Calculated properties

NaZnCO3F [P-6m2, No. 187] was studied in SevenNet-l3i5 (machine-learned potential) (remark: without LO-TO splitting), where its highest-frequency Γ mode without LO–TO splitting equals 1435 cm-1.
Within PET-OMAD-S (machine-learned potential), a two-dimensional (2D) nanosheet of WTe2 (biaxially strained in plane by +2%) (remark: without LO-TO splitting) is found to have a highest-frequency Γ mode without LO–TO splitting of 238 cm-1.
Within SevenNet-l3i5 (machine-learned potential), Sc2YN3 [I4/mmm] (remark: without LO-TO splitting) is found to have a highest-frequency Γ mode without LO–TO splitting of 601 cm-1.
zinc-blende ZnS [F-43m] (+2% biaxial strain in the (001) plane, other dimensions held) was studied in DFT-PBEsol (remark: without LO-TO splitting), where its highest-frequency Γ mode without LO–TO splitting equals 261 cm-1. As measured, unstrained ZnS (F-43m) has a highest zone-centre phonon of 277 cm⁻¹ (Raman scattering at room temperature).
A sheet of Bi4O3Te3 was studied in DFT-PBE (remark: without LO-TO splitting), where its highest-frequency Γ mode without LO–TO splitting equals 353 cm-1.
Within PET-OMAD-S (machine-learned potential), Li2BiNbO6 [R3, No. 146] (remark: without LO-TO splitting) is found to have a highest-frequency Γ mode without LO–TO splitting of 750 cm-1.
PbZnS2 [P6_3mc, No. 186] was studied in rVV10 (remark: without LO-TO splitting), where its highest-frequency Γ mode without LO–TO splitting equals 331 cm-1.
ordered Hg0.5Zn0.5S0.5Se0.5 [P3m1, No. 156] ((0001) biaxial strain, ε∥ = +1.6%, ε⊥ = 0) was studied in DFT-PBEsol (remark: without LO-TO splitting), where its highest-frequency Γ mode without LO–TO splitting equals 298 cm-1.
GaAl2B3N6 [P3m1, No. 156] ([11-20]–[1-100] shear strain: +4.5%) was studied in DFT-PBEsol (remark: without LO-TO splitting), where its highest-frequency Γ mode without LO–TO splitting equals 1209 cm-1.
Within DFT-PBE, HfSiO4 [Cmmm] (remark: without LO-TO splitting) is found to have a highest-frequency Γ mode without LO–TO splitting of 831 cm-1. Experiment gives HfSiO4 (I41/amd) a highest zone-centre phonon of 1022 cm⁻¹ (powder, Raman spectroscopy).
Within DFT-PBE, TaAs [I4_1md, No. 109] (biaxial ε∥ = -0.75%, (001) plane) (remark: without LO-TO splitting) is found to have a highest-frequency Γ mode without LO–TO splitting of 252 cm-1. Experiment gives TaAs (I41md) a highest zone-centre phonon of 261 cm⁻¹ (at room temperature, by polarised Raman scattering, on a single crystal).
ordered Ge0.25Si0.75O2 [Cmmm, No. 65] (biaxial ε∥ = +0.8%, (001) plane) was studied in DFT-PBEsol (remark: without LO-TO splitting), where its highest-frequency Γ mode without LO–TO splitting equals 884 cm-1.
Within SevenNet-0 (machine-learned potential), Ca2SbF [P4/mmm, No. 123] (remark: without LO-TO splitting) is found to have a highest-frequency Γ mode without LO–TO splitting of 186 cm-1.
hunchunite (Au2Pb) (biaxial ε∥ = +3.6%, (110) plane) was studied in DFT-r2SCAN (remark: without LO-TO splitting), where its highest-frequency Γ mode without LO–TO splitting equals 173 cm-1.
Within PET-OMat-S (machine-learned potential), ordered Sn1.5Ge0.5C [Cm, No. 8] (remark: without LO-TO splitting) is found to have a highest-frequency Γ mode without LO–TO splitting of 540 cm-1.
Within DFT-PBE, Al2NP [P-4m2, No. 115] (biaxial ε∥ = +1.6%, (110) plane) (remark: without LO-TO splitting) is found to have a highest-frequency Γ mode without LO–TO splitting of 493 cm-1.